Calculated properties

Q: What does r²SCAN+rVV10 give for Ga3AsS3 (space group Cm)?
A: The magnetization M is 0.00 Bohr magnetons per atom.

Q: What does GGA-PBEsol give for tetragonal LaCoSi (space group P4/nmm)?
A: The shear modulus of elasticity is 34 GPa and the Young's modulus is 85 GPa.

Task: estimate the HSE06 hybrid DFT result for orthorhombic Tl2PuO4 (space group Pbam).
Answer: calculated band gap E_g 1.66 eV

Q: What does HSE06 hybrid DFT give for triclinic H2BPO5 (space group P1)?
A: The calculated band gap E_g is 8.64 eV.

Q: What does HSE06 hybrid DFT give for CuNbO3 (space group C2/m)?
A: The calculated minimum direct band gap is 2.25 eV and the calculated E_g^SOC is 2.20 eV.
Measurements on it find a smallest direct gap of 2.09 eV (powder, diffuse reflectance) and a band gap of 2.0 eV.

Q: What does HSE06 hybrid DFT give for rhombohedral Zr3TiN4 (space group R-3m)?
A: The calculated band gap E_g is 0.00 eV.

Q: What does r²SCAN+rVV10 give for orthorhombic Ta2O5 (space group Cmmm)?
A: The E_form is -3.06 eV/atom.
Measurements on Ta2O5 (phase not stated) find a formation enthalpy of -489 kcal/mol (298 K).

Q: What does r²SCAN+rVV10 give for rhombohedral Pb2(BF4)F3(01-12) (space group R-3m) (remark: perhaps lowered by a distortion)?
A: The surface energy is 0.15 J m⁻².